Simulation summary

r²SCAN predicts that a two-dimensional structure of PtTiS2Se2 (at the lattice parameters of SnPtS2Se2) has a calculated smallest direct gap of 1.007 eV. PET-OMAD-S (machine-learned potential) gives AlGa7As8 (space group Cm) (ε_biax = -1% in the (100) plane) an energy relative to the unstrained cell of 2.108 meV/atom and a mean in-plane stress, positive in tension of -1.507 GPa. PBEsol predicts that Hg6PAs3 (space group R-3m) has an energy of formation of 0.3 eV per atom. GFN1-xTB (tight binding) predicts that rock-salt AlP (space group Fm-3m) has an energy relative to the wurtzite structure of 179.3 meV/atom. PBEsol gives GaScYN3 (space group Cm) (ε_biax = +1.5% in the (001) plane) a volume of 12 Å³ per atom. PBE gives Fe4Mn13La2B2 (space group C2/m) a lattice constant a of 9.708 Å, a lattice constant b of 8.881 Å, a lattice constant c of 6.521 Å and a β of the conventional cell of 98.80 °. r²SCAN gives wurtzite SiGe (space group P6_3mc) (ε_[0001] = -3.6%, uniaxial) a lowest optical phonon at the zone centre (negative if imaginary) of 65.77 cm⁻¹. PBE predicts that TaVTe4 (space group P2/m) has a density of states within about 0.2 eV of the Fermi level of 0.559 states/eV per atom, a spin polarisation near the Fermi level of 12.92 % and a largest spin moment on one atom of 1.227 μB. PBEsol predicts that zirconium(IV) selenide (space group Fm-3m) has a volume of 23 Å³ per atom. rigid-ion Morse (force field) predicts that ZrMg2O4 (space group Fd-3m) has an elastic constant C11 of 139.6 GPa, an elastic constant C12 of 152.5 GPa and an elastic constant C44 of 84.63 GPa. PBE gives hafnium titanate (space group I-4m2) (ε_biax = -1.6% in the (001) plane) an energy relative to the unstrained cell of 5.534 meV/atom and a mean in-plane stress, positive in tension of -4.348 GPa. PBE predicts that Sn3Zr3N8 (space group Imm2) has an energy of formation of -0.6 eV per atom. PBE+D3(BJ) gives In4TeSe2S (space group P3m1) (remark: without LO-TO splitting) a top optical phonon of 246 cm⁻¹. HSE06@PBE gives cubic perovskite potassium lead tribromide (space group Pm-3m) a calculated smallest direct gap of 2.114 eV. PBE gives Sn8CuAu (space group C222) (ε_[010] = +1.6%, uniaxial) a lattice constant a of 6.512 Å, a lattice constant b of 12.02 Å, a lattice constant c of 6.533 Å, a density of 7.862 g/cm³, a mean distance to the nearest neighbour of 2.825 Å and a shortest distance from Sn to its first shell of neighbours of 2.814 Å. TPSS predicts that Hf2TiCN2 (space group P3m1) has a density of states within about 0.2 eV of the Fermi level of 0.301 states/eV per atom. r²SCAN predicts that Sn3Si3C2Ge4 (space group Pmm2) (+2% biaxial strain in (100), no Poisson relaxation) has a density of states within about 0.4 eV of the Fermi level of 0.132 states/eV per atom, an energy relative to the unstrained cell of 9.702 meV/atom and a mean in-plane stress, positive in tension of 3.784 GPa. PBE gives ZrSi7C8 (space group P3m1) (remark: doubtful: it includes the strain energy of another functional's geometry) an energy of formation of -0.2 eV per atom. PBEsol gives platinum disulphide (space group P-3m1) (uniaxial ε_[1-100] = +3%, ε⊥ = 0) a calculated band gap of 0.0 eV. When unstrained PtS2 (P-3m1) is measured, the band gap is 0.95 eV. PBE+D3(BJ) gives In2SeS (space group P3m1) (at 6 GPa) a lattice constant a of 3.812 Å, a lattice constant c of 15.40 Å, a density of 5.839 g/cm³, a mean distance to the nearest neighbour of 2.543 Å, a shortest distance from S to its first shell of neighbours of 2.494 Å and a longest distance from S to its first shell of neighbours of 2.494 Å. PBE0@PBE gives α-caesium antimony chloride (space group P321) (-2.25% biaxial strain in (11-20), no Poisson relaxation) a calculated band gap of 3.7 eV. As measured, unstrained Cs3Sb2Cl9 (P321) has an optical gap of 2.86 eV (single crystal, 295 K, UV-vis absorption edge). revPBE+D3(BJ)-ATM gives Ta3VO10 (space group Pm) a volume of 14 Å³ per atom. optB88-vdW gives lithium scandium oxide (space group P4_12_12) a mean electron mass of 0.63 electron masses. PBEsol gives CdMgF4 (space group Cmmm) (ε_biax = +3% in the (010) plane) an energy relative to the unstrained cell of 15.26 meV/atom and a mean in-plane stress, positive in tension of 6.254 GPa. PET-MAD-S 1.6 (machine-learned potential) gives Cu4RbTe3 (space group P4/mmm) (remark: without LO-TO splitting) a top optical phonon of 167 cm⁻¹. PBE gives AsSb3Se2Te4 (space group Pm) (remark: doubtful: it includes the strain energy of another functional's geometry) an energy of formation of -0.1 eV per atom. PBE gives TiNb2ZrSi4 (space group Pmm2) (under 10 GPa pressure) a volume of 15 Å³ per atom. PET-OMat-S (machine-learned potential) predicts that Si5Ge2Sn3 (space group Cm) (ε_biax = +2% in the (001) plane) has an energy relative to the unstrained cell of 6.474 meV/atom and a mean in-plane stress, positive in tension of 1.984 GPa. PBEsol gives Mo2WHfN4 (space group P3m1) a calculated band gap of 0.0 eV. PBEsol gives Pb2SbNbO6 (space group Amm2) an energy of formation of -1.8 eV per atom. PBEsol predicts that cesium manganese triiodide (space group P6_3/mmc) (+3.6% [1-100]/[0001] shear strain) has a net moment of 0.0 μB per atom. LDA gives Ga6Fe6Sc (space group Immm) a volume of 13 Å³ per atom. In the lab, it shows a volume of 13.99 Å³/atom (diffraction).